Q: What does HSE12 give for Mg3V2O8 in Cmce?
A: The calculated widest gap near the Fermi level is 5.482 eV and the calculated gap between filled and empty levels is 5.482 eV.
Measurements on Mg3V2O8 (Cmce) find an optical gap of 3.85 eV (fundamental absorption boundary, optical absorption).

Task: estimate the DFT (r2SCAN) result for a palladium-for-tin substitution (PdSn) in chalcopyrite CdSnP2 (1 of 8 replaced).
Answer: calculated widest gap near the Fermi level 0.299 eV and calculated gap between filled and empty levels 0.000 eV
In the lab, undoped CdSnP2 (chalcopyrite, I-42d) shows a band gap of 1.17 eV.

Task: estimate the CAM-B3LYP result for an antimony-for-sulfur substitution (SbS) (next to 2 Ac, 1 La and 3 Rb) in Rb2AcLaS4 in P2/m (1 of 16 replaced) (remark: doubtful).
Answer: calculated widest gap near the Fermi level 3.808 eV

Q: What does hybrid DFT (HSE06) give for O substituting for N (site 5 of 8) in YSc4In3N8 in Pm (1 in 16)?
A: The calculated widest gap near the Fermi level is 2.176 eV and the calculated gap between filled and empty levels is 0.000 eV.

Q: What does hybrid DFT (HSE06) give for a neutral missing oxygen atom (VO) (next to 1 Ge, 1 Hf and 1 Si) in HfGeSi2O8 in Immm (periodic cell with 36 atoms)?
A: The calculated widest gap near the Fermi level is 3.593 eV and the calculated gap between filled and empty levels is 3.593 eV.

Q: What does hybrid DFT (HSE06) give for a sulfur-for-nitrogen substitution (SN) in SrTaNO2 in P4mm (1 of 6 replaced)?
A: The calculated widest gap near the Fermi level is 2.908 eV and the calculated gap between filled and empty levels is 0.000 eV.
When undoped SrTaNO2 (perovskite, I4/mcm) is measured, the optical gap is 2.1 eV (powder, from absorption onset wavelength, diffuse reflectance).

Q: What does DFT (LDA) give for ordered Ga0.5Al0.5Se0.5S0.5 in P-3m1?
A: The calculated widest gap near the Fermi level is 1.063 eV and the calculated gap between filled and empty levels is 1.063 eV.

Task: estimate the hybrid DFT (HSE06) result for a scandium-for-niobium substitution (ScNb) in palmierite-type Ba3Nb2O8 (1 of 4 replaced).
Answer: calculated widest gap near the Fermi level 3.780 eV, calculated gap between filled and empty levels 1.056 eV, net spin moment of the cell 2 μB and largest spin moment on one atom 0.599 μB

Task: estimate the HSE12 result for Ti substituting for Ca in CaF2 in Fm-3m (1 in 16).
Answer: calculated widest gap near the Fermi level 5.918 eV, calculated gap between filled and empty levels 4.058 eV, net spin moment of the cell 2 μB and largest spin moment on one atom 1.635 μB
In experiments on undoped CaF2 (Fm-3m), the band gap is 12.1 eV (bulk).

Task: estimate the SOGGA result for a selenium-for-oxygen substitution (SeO) (4-fold site) in antiferrodistortive SrTiO3 (1 of 24 replaced).
Answer: calculated widest gap near the Fermi level 1.550 eV and calculated gap between filled and empty levels 1.550 eV
In the lab, undoped SrTiO3 (perovskite, I4/mcm) shows a band gap of 3.22 eV (single crystal, 8 K, photoluminescence).

Q: What does CAM-B3LYP give for a neutral sulfur interstitial (S(i)) in Hf2ZrS4Se2 in P3m1 (periodic cell with 36 atoms)?
A: The calculated widest gap near the Fermi level is 3.855 eV and the calculated gap between filled and empty levels is 3.855 eV.

Q: What does revTPSS give for KAgF6 in R-3m?
A: The calculated widest gap near the Fermi level is 1.592 eV and the calculated gap between filled and empty levels is 1.592 eV.

Q: What does hybrid DFT (HSE06) give for YInZnS3 in Cmcm?
A: The calculated widest gap near the Fermi level is 2.617 eV and the calculated gap between filled and empty levels is 2.617 eV.

Q: What does r²SCAN+D4 give for ordered In0.375Al0.625P0.125As0.875 in Pm?
A: The calculated widest gap near the Fermi level is 1.634 eV and the calculated gap between filled and empty levels is 1.634 eV.

Task: estimate the DFT (r2SCAN) result for a neutral missing indium atom (VIn) (site 3 of 4) in In4Ga2P3As3 in Pm (periodic cell with 24 atoms).
Answer: calculated widest gap near the Fermi level 0.450 eV and calculated gap between filled and empty levels 0.000 eV

Task: estimate the hybrid DFT (HSE06) result for Zn4HfSnO8 in P2/m.
Answer: calculated widest gap near the Fermi level 3.433 eV and calculated gap between filled and empty levels 3.433 eV